Calculated properties

rhombohedral LaGaO₃ (space group No. 167), under biaxial strain of +2.4% in the (0001) plane / DFT-r2SCAN / atomic volume 12 Å3/atom [expt.: unstrained LaGaO3 (R-3c): volume = 11.91 Å³/atom (diffraction)]
Sn₃S₂BrCl (space group No. 8) / DFT-PBEsol / crystal density 4.241 g cm⁻³ / mean nearest-neighbor separation 2.727 angstrom / unit cell dimension a 13.43 angstrom / lattice constant b 4.083 angstrom / Sn-site bond length averaged over the 6 nearest neighbours 2.926 angstrom
Au₃AgCu₂ (space group No. 123) / DFT-r2SCAN / density of states N(E) averaged over approximately E_F ± 0.2 eV 0.276 states/eV per atom / Drude ħω_p (rms average over x, y and z) 8.550 eV / Drude ħω_p (ab-plane component) 8.849 eV / c-axis Drude plasma frequency 7.919 eV / orientation-averaged ρλ product 8.508 10⁻¹⁶ Ω m² / basal-plane ρλ 7.762 10⁻¹⁶ Ω m²
CoP2O6 (space group P-31m) / DFT-PBEsol (remark: not the ground state; without LO-TO splitting) / maximum zone-center phonon frequency (no LO-TO splitting) 844 cm-1
Hf₂S (space group No. 194), under biaxial strain of -0.75% in the (0001) plane / DFT-PBEsol / lowest Γ-point phonon frequency excluding acoustic modes (imaginary reported as negative) 74.35 cm-1
VCu₃ (space group No. 225) / RPA@r²SCAN / formation enthalpy 0.1 eV atom⁻¹
PdSe₂Br₆ (space group No. 2) / PBEsol+DMFT / largest lasting magnetic moment of any d shell in the paramagnetic regime 0.000 μB / maximum equal-time d-shell moment 0.789 μB
Ba2AgAuO4 (space group C2/m), +1.12% shear strain between [100] and [001] / PBE0+SOC / calculated bandgap 2.8 eV
In₃GaAsSb₃ (space group No. 160) / DFT-PBEsol / formation enthalpy -0.1 eV atom⁻¹
Mg₂GeO₄ (space group No. 74) / DFT-PBEsol / aggregate shear-wave velocity V_S 4.259 km/s / θ_D from elastic constants 648.0 K [expt.: Mg2GeO4 (olivine structure, Pnma): transverse speed of sound = 4.4 km/s (polycrystal, bulk density 4.028 g/cm3)]
Cd₃BeS₃Te (space group No. 156) / DFT-r2SCAN / atomic volume 25 Å3/atom
Ag2Al3 (space group P-3m1) / MACE-MPA-0 (machine-learned potential) / lowest Γ-point phonon frequency excluding acoustic modes (imaginary reported as negative) 62.20 cm-1
ZnSnF₆ (space group No. 225) / PBEsol+D3(BJ)-ATM / effective mass of electrons 0.43 mₑ
Ta₄TiVN₆ (space group No. 174) / DFT-PBEsol / elastic stiffness coefficient c33 677.7 GPa / elastic stiffness coefficient c44 189.5 GPa / ν_H 0.248 / longitudinal sound velocity v_l (polycrystalline) 6.880 km/s / aggregate shear-wave velocity V_S 3.983 km/s / θ_D from elastic constants 597.8 K
ZrNiCu4 (space group F-43m) / PET-OMat-S (machine-learned potential) / longitudinal sound velocity v_l (polycrystalline) 4.970 km/s / aggregate shear-wave velocity V_S 2.456 km/s / θ_D from elastic constants 346.6 K
CaCo₂Si₂ (space group No. 139), under biaxial strain of +1.2% in the (001) plane / DFT-PBEsol / calculated bandgap 0.0 eV